First-principles data

monoclinic CuI2Br in P2_1/m | r2SCAN meta-GGA | hole mass (harmonic mean over directions) 1.367 m_e
Au6In5Bi in R32 | vdW-DF-cx (remark: doubtful: it includes the strain energy of another functional's geometry) | formation energy -0.17 eV/atom
RuCu3Al6 in P3m1, Pb substituting for Al (site 1 of 6), 1 in 18 | PET-OMAD-S (machine-learned potential) | substitution energy 1.68 eV
orthorhombic intermetallic Ti2Ni in Cmcm | GGA-PBEsol | volume 14.4 Å³/atom [measured: Ti2Ni (Fd-3m): volume 14.94 Å³/atom (diffraction)]
orthorhombic intermetallic La2Ce4CoSn2 in Amm2 | GGA-PBEsol (remark: doubtful: the cell and its end members may not have kept one structure) | energy of mixing from La6CoSn2 and Ce6CoSn2 in the P-62m structure 34.44 meV/atom
HRhS2 in Pmn21, sheet, 2 layers | TPSS | ionization potential 5.40 eV
orthorhombic scandium niobium cobalt antimonide (ScNbCo2Sb2) in Pmn2_1, (110) slab, film thickness 11.3 Å | PET-OMat-S (machine-learned potential) | surface energy 1.70 J/m2
orthorhombic intermetallic Mn5Ga6(010) surface in Immm, film thickness 9.2 Å | GGA-PBEsol | magnetic moment 1.26 μB/atom
monoclinic ordered Si0.5Ge0.5(010) surface in Cm, slab thickness 5.9 Å, H-passivated | r2SCAN meta-GGA | ionization potential 4.84 eV
Sr2CaAg3 in P-3m1, (10-10) surface, 9.3 Å film | r2SCAN meta-GGA | work function 2.72 eV
Ag2ZnSiO4 in Pc, Cd substituting for Zn, 1 in 4 | HSE06 hybrid DFT | lattice constant a 5.516 Å | lattice constant b 5.606 Å | lattice constant c 8.850 Å | mean distance from the doped site to its 4 nearest neighbours 2.154 Å | change in volume per atom 2.214 %
tetragonal intermetallic Ag8In(100) surface in I4/mmm, film thickness 4.3 Å | r2SCAN meta-GGA | mean distance to the nearest neighbour 2.824 Å | distance between the film's outermost nuclei 2.807 Å | shortest distance between two atoms 2.769 Å
triclinic rubidium silver chromium chloride (Rb2AgCrCl6) in P1 | HLE17 | net spin moment of the cell 8.993 μB | largest spin moment on one atom 3.234 μB
orthorhombic strontium arsenide (Sr3As2) in Immm, (100) slab, film thickness 9.1 Å | r2SCAN meta-GGA | work function 2.95 eV
monoclinic niobium tungsten molybdenum sulfide (NbW2Mo2S10) in Cm, nanosheet, number of layers: 1 | HSE06+D3(BJ) | work function 6.09 eV
tetragonal intermetallic Co2PdNi(100) surface in I-4m2, film thickness 3.6 Å | HSE06 hybrid DFT (remark: doubtful: it includes the strain energy of another functional's geometry) | surface energy 1.53 J/m2
tetragonal intermetallic SrRhGa3(100) surface in I4mm, film thickness 6.5 Å | r2SCAN meta-GGA | density of states within about 0.2 eV of the Fermi level 0.637 states/eV per atom
tetragonal intermetallic MgTa2Pd9 in P4/mmm | BEEF-vdW | density of states within about 0.4 eV of the Fermi level 0.562 states/eV per atom
trigonal HfPt4Se9Te in P3m1, neutral missing platinum atom (v_Pt) (site 2 of 4), 45-site supercell | r²SCAN+D3(BJ) | mean outward shift of the defect site's first shell of neighbours 0.072 Å | largest shift of a host atom 0.333 Å
monoclinic magnesium tungsten oxide, arsenic substitutional on oxygen (As_O) (next to 1 W), 1 of 16 replaced | r²SCAN+D3(BJ) (remark: doubtful) | calculated widest gap near the Fermi level 1.031 eV [measured: undoped MgWO4 (wolframite, P2/c): band gap 4.06 eV (direct, optical absorption)]
tetragonal ZrNbGe2Sb2 in P4mm, neutral carbon in an interstitial position (C_i), 24-site supercell | r2SCAN meta-GGA | largest shift of a host atom 0.167 Å
CdHg2S2Se in C2, Sb substituting for Se, 1 in 4 | HSE06+D3(BJ) (remark: doubtful: the moment doesn't fit the electron count, so bands are partly filled on this k-mesh) | calculated widest gap near the Fermi level 0.439 eV | calculated gap between filled and empty levels 0.000 eV | net spin moment of the cell 0.500 μB | largest spin moment on one atom 0.168 μB
tetragonal hafnium germanide (Hf3Ge2) in P4/mbm, rhenium substitutional on germanium (Re_Ge), 1 of 12 replaced | HSE06 hybrid DFT | density of states within about 0.4 eV of the Fermi level 0.463 states/eV per atom
rhombohedral palladium bismuth manganese oxide (PdBi2MnO6) in R3 | r2SCAN meta-GGA (remark: not the ground state) | largest spin moment on one atom 2.914 μB
hexagonal Ta4C2SbAs(11-20) surface in P-6m2, film thickness 8.3 Å | GGA-PBEsol | calculated band gap 0.00 eV
rhombohedral intermetallic IrCo2Ag in R-3m | r2SCAN meta-GGA | formation energy 0.18 eV/atom
tetragonal barium gallium aluminum telluride (BaGaAlTe4) in P4/nbm, (100) slab, film thickness 4.2 Å | HSE06 hybrid DFT | surface energy 0.20 J/m2
ScInO in R-3m, (11-20) surface, 10.3 Å film | HSE06 hybrid DFT | density of states within about 0.2 eV of the Fermi level 0.246 states/eV per atom
ZrVSe4 in P21 | PBEsol+DMFT | largest lasting moment of a d shell in the paramagnet 1.272 μB | largest instantaneous moment of a d shell 2.079 μB | mass enhancement of the quasiparticles 2.914
tetragonal beryllium silver tin sulfide (BeAg2SnS4) in I-4, (100) slab, film thickness 8.4 Å | HISS (remark: doubtful: it includes the strain energy of another functional's geometry) | surface energy 0.86 J/m2
monoclinic titanium oxide (Ti5O2) in C2/c, (001) slab, film thickness 13.4 Å | GGA-PBEsol | calculated band gap 0.00 eV
Ti4MoIr3 in I4/mmm, (100) surface, 10.9 Å film | HSE06 hybrid DFT | calculated band gap 0.00 eV